[r²SCAN] Ba2IrO5 (barium iridium oxide) (Pnma, orthorhombic), (001) surface, outermost layer Ba, subsurface O, from the bulk band edges: ionization potential = 3.47 eV
[HSE06] (001)-oriented chalcopyrite zinc germanium diphosphide surface, outermost layer a half-occupied layer of P, subsurface ZnGe, from the bulk band edges: ionization potential = 5.81 eV
[r²SCAN] Cr5B2P (I4/mcm, tetragonal), neutral missing P atom (VP), in the phosphorus-rich limit: formation energy before relaxation = 4.53 eV
[r²SCAN] Ca3(PO4)2 (R-3m): atomic volume = 11.4 Å3/atom; vs observed: volume 11.42 Å³/atom (diffraction)